Computed values

Q: What does r2SCAN give for an ultrathin sheet of NbSe2 (in-plane uniaxial ε = +1%, ⊥ shortest lattice translation)?
A: The density of states within about 0.2 eV of the Fermi energy is 0.903 states/eV per atom.

Task: estimate the WC result for L12 TiPt3 [Pm-3m] (-0.5% biaxial strain in the (110) plane) (remark: doubtful: the k-mesh, or the interpolation on it, may be too coarse).
Answer: density of states within about 0.2 eV of the Fermi energy 0.363 states/eV per atom

Q: What does PBEsol give for NiAs-type SnCu (-3% [0001] uniaxial strain)?
A: The density of states within about 0.2 eV of the Fermi energy is 0.315 states/eV per atom, the mean Fermi velocity ⟨vF⟩ is 11.80 10⁵ m/s and the applied uniaxial stress (σ > 0 for tension) is -4.944 GPa.

Task: estimate the vdW-DF-cx result for RbAu5 [P6/mmm] (+5.4% shear strain between [1-100] and [11-20]).
Answer: density of states within about 0.2 eV of the Fermi energy 0.204 states/eV per atom

Task: estimate the r2SCAN result for LiAu2Sb2 [I4/mmm] (at 0.5 GPa).
Answer: density of states within about 0.2 eV of the Fermi energy 0.230 states/eV per atom

Q: What does SCAN give for L12 HfAl3 [Pm-3m]?
A: The density of states within about 0.2 eV of the Fermi energy is 0.422 states/eV per atom.

Task: estimate the optB86b-vdW result for monoclinic W3Ge2Si4 [Cm, no. 8] (+1.5% (100) biaxial strain) (remark: doubtful).
Answer: density of states within about 0.2 eV of the Fermi energy 0.130 states/eV per atom

Q: What does WC+SOC give for rock-salt TiC?
A: The density of states within about 0.2 eV of the Fermi energy is 0.147 states/eV per atom.

Q: What does LAK give for orthorhombic TaNbAsP [Imm2, no. 44] (at a pressure of 10 GPa)?
A: The density of states within about 0.2 eV of the Fermi energy is 0.139 states/eV per atom.

Task: estimate the r2SCAN result for monoclinic CoPdSi2 [P21, no. 4] (+2.4% [100] uniaxial strain).
Answer: density of states within about 0.2 eV of the Fermi energy 0.398 states/eV per atom, elastic strain energy 2.597 meV/atom and applied uniaxial stress (σ > 0 for tension) 2.603 GPa

Task: estimate the LDA result for orthorhombic Mo2PtAg [Pmm2, no. 25] (-3.6% strain along the [010] axis, no transverse cell relaxation).
Answer: density of states within about 0.2 eV of the Fermi energy 0.539 states/eV per atom and applied uniaxial stress (σ > 0 for tension) -20.71 GPa

Q: What does r2SCAN give for hexagonal WP [P-6m2, no. 187]?
A: The density of states within about 0.2 eV of the Fermi energy is 0.361 states/eV per atom and the mean Fermi velocity ⟨vF⟩ is 7.026 10⁵ m/s.

Q: What does PBEsol give for cubic MnRh2Ti [Fm-3m, no. 225]?
A: The density of states within about 0.2 eV of the Fermi energy is 0.334 states/eV per atom, the spin polarisation in the vicinity of the Fermi level is -16.58 %, the Voigt–Reuss–Hill shear modulus is 82.57 GPa, the VRH-averaged elastic modulus E is 218.7 GPa, the single-crystal elastic constant C11 is 281.4 GPa and the single-crystal elastic constant C12 is 170.0 GPa.

Task: estimate the TPSS result for rhombohedral CuInO2 [R3m, no. 160] (at a pressure of 1.5 GPa).
Answer: density of states within about 0.2 eV of the Fermi energy 0.392 states/eV per atom and mean Fermi velocity ⟨vF⟩ 1.870 10⁵ m/s

Task: estimate the PBEsol result for orthorhombic NbRh [Pmma, no. 51] (+1.5% [010]/[100] shear strain).
Answer: density of states within about 0.2 eV of the Fermi energy 1.022 states/eV per atom, mean Fermi velocity ⟨vF⟩ 4.011 10⁵ m/s, elastic strain energy 0.689 meV/atom and shear stress 1.003 GPa

Task: estimate the LDA result for rhombohedral Sn2C3 [R3m, no. 160].
Answer: density of states within about 0.2 eV of the Fermi energy 0.161 states/eV per atom

Task: estimate the WC result for A15 Mo3Pt.
Answer: density of states within about 0.2 eV of the Fermi energy 1.012 states/eV per atom

Q: What does PBE give for rhombohedral AgTaAs2 [R-3m, no. 166]?
A: The density of states within about 0.2 eV of the Fermi energy is 0.366 states/eV per atom and the mean Fermi velocity ⟨vF⟩ is 4.181 10⁵ m/s.

Task: estimate the PBEsol result for Gd2SeTe [R-3m].
Answer: density of states within about 0.2 eV of the Fermi energy 0.949 states/eV per atom, mean Fermi velocity ⟨vF⟩ 2.061 10⁵ m/s and largest local magnetic moment (spin contribution) 6.717 Bohr magnetons

Task: estimate the PBE result for trigonal Ti2C [R-3m, no. 166].
Answer: density of states within about 0.2 eV of the Fermi energy 0.616 states/eV per atom and mean Fermi velocity ⟨vF⟩ 2.930 10⁵ m/s

Task: estimate the PBE result for tetragonal HfVN2 [P4/mmm, no. 123].
Answer: density of states within about 0.2 eV of the Fermi energy 0.686 states/eV per atom and mean Fermi velocity ⟨vF⟩ 3.940 10⁵ m/s

Task: estimate the r2SCAN result for hexagonal ThSi [P63/mmc, no. 194] (-3% [0001] uniaxial strain) (remark: doubtful).
Answer: density of states within about 0.2 eV of the Fermi energy 0.327 states/eV per atom and elastic strain energy 18.43 meV/atom

Task: estimate the rev-vdW-DF2 result for trigonal Hf2S2SeTe [P3m1, no. 156] (+1.2% (0001) biaxial strain).
Answer: density of states within about 0.2 eV of the Fermi energy 0.301 states/eV per atom, elastic strain energy 3.176 meV/atom and avg. in-plane stress (+ = tension) 1.732 GPa

Task: estimate the PBEsol result for trigonal NaAu2Ag2P4 [P-3m1, no. 164] (constrained to the NaAu2Cu2P4 lattice) (remark: doubtful).
Answer: density of states within about 0.2 eV of the Fermi energy 0.432 states/eV per atom

Task: estimate the r2SCAN result for monoclinic PtPdNi2Si4 [Pm, no. 6] (+1.6% (001) biaxial strain).
Answer: density of states within about 0.2 eV of the Fermi energy 0.239 states/eV per atom

Task: estimate the rSCAN result for cubic ZnAl [Fd-3m, no. 227] (remark: doubtful).
Answer: density of states within about 0.2 eV of the Fermi energy 0.343 states/eV per atom

Q: What does PW91 give for hexagonal Tl [P63/mmc, no. 194] (-1% (0001) biaxial strain)?
A: The density of states within about 0.2 eV of the Fermi energy is 0.438 states/eV per atom, the mean Fermi velocity ⟨vF⟩ is 10.96 10⁵ m/s and the avg. in-plane stress (+ = tension) is -0.519 GPa.

Q: What does MS2 give for AgNiCu2 [P4mm] (remark: doubtful)?
A: The density of states within about 0.2 eV of the Fermi energy is 0.516 states/eV per atom.

Q: What does optB86b-vdW give for tetragonal InGaSeTe [P4mm, no. 99] (remark: doubtful: the k-mesh, or the interpolation on it, may be too coarse)?
A: The density of states within about 0.2 eV of the Fermi energy is 0.438 states/eV per atom.

Q: What does MS2 give for B33 CuZr ((100) biaxial strain, ε∥ = +3%, ε⊥ = 0)?
A: The density of states within about 0.2 eV of the Fermi energy is 1.004 states/eV per atom and the mean Fermi velocity ⟨vF⟩ is 2.340 10⁵ m/s.

Q: What does PBE give for cubic FePt [Pm-3m, no. 221] (remark: not the ground state)?
A: The density of states within about 0.2 eV of the Fermi energy is 1.366 states/eV per atom, the mean Fermi velocity ⟨vF⟩ is 3.166 10⁵ m/s, the spin polarisation in the vicinity of the Fermi level is -79.01 % and the largest local magnetic moment (spin contribution) is 2.994 Bohr magnetons.
As measured, FePt (P4/mmm) has an ordered moment of 2.8 μB (for Fe).

Task: estimate the r²SCAN+rVV10 result for hexagonal NbPBr [P-6m2, no. 187] (remark: doubtful).
Answer: density of states within about 0.2 eV of the Fermi energy 0.395 states/eV per atom